Simulation summary

At the DFT (PBEsol) level, Ba2Sn3O8 [C2/m] shows a volume of 16.1 A^3/atom.
Measurements on MgTe (P63mc) find a volume of 32.42 Å³/atom (diffraction). At the WC level, NiAs-type MgTe [P63/mmc] shows a volume of 26.4 A^3/atom.
According to DFT (r2SCAN), Pt2Co3Rh5Ni6 [Fmm2] has a volume of 12.5 A^3/atom.
According to r2SCAN+SOC, SrPd2As4 [I4/mmm] has a volume of 23.1 A^3/atom.
According to EAM (force field), Co2Ni7PtPd2 [I4mm] has a volume of 11.9 A^3/atom.
At the PET-MAD-S 1.6 (machine-learned potential) level, Bi2Si3S9 [P63/m] shows a volume of 26.9 A^3/atom.
According to PET-MAD-S 1.6 (machine-learned potential), Nb3CAs [Cmcm] has a volume of 14.8 A^3/atom.
According to r2SCAN+D3(BJ), NbMoSe4 [Pmma] has a volume of 21.2 A^3/atom.
According to hybrid DFT (HSE06), Nb3Mo13 [Pm-3m] has a volume of 15.8 A^3/atom.
At the PET-OMat-S (machine-learned potential) level, EuRu2As2 [I4/mmm] shows a volume of 19.1 A^3/atom.
At the DFT (PBEsol) level, SiGe2N4 [P21/m] shows a volume of 11.9 A^3/atom.
At the DFT (PBEsol) level, Li4SrBi2 [C2/m] shows a volume of 24.0 A^3/atom.
According to DFT (PBEsol), BaSr3Ir2O9 [P-3m1] has a volume of 15.3 A^3/atom.
At the r2SCAN+D3(BJ) level, P2Se3 [P21/c] shows a volume of 25.2 A^3/atom.
At the hybrid DFT (HSE06) level, Pb2SeO4F2 [C2/c] shows a volume of 15.7 A^3/atom.
According to DFT (PBEsol), Rb3Na2AuSb2 [R-3m] has a volume of 33.5 A^3/atom.
According to DFT (PBEsol), FeAsTe [P21/c] has a volume of 17.4 A^3/atom.
At the EAM (force field) level, CoAg2Cu2 [I4/mmm] shows a volume of 14.2 A^3/atom.
At the PET-OMat-S (machine-learned potential) level, Cr2Pd6Ni [Fmmm] (remark: not the ground state) shows a volume of 14.3 A^3/atom.
According to DFT (PBEsol), SrCo2N2 [I4/mcm] has a volume of 14.7 A^3/atom.
At the DFT (r2SCAN) level, Sr3In4Ge2 [C2/m] shows a volume of 28.5 A^3/atom.
According to DFT (PBEsol), ordered Ba1.5Sr0.5CuAsO [Pm] has a volume of 23.0 A^3/atom.
According to MACE-MPA-0 (machine-learned potential), Tl2LiAgIBrCl2 [Pmm2] has a volume of 31.5 A^3/atom.
According to hybrid DFT (HSE06), Ga6P5Sb [Cm] has a volume of 21.7 A^3/atom.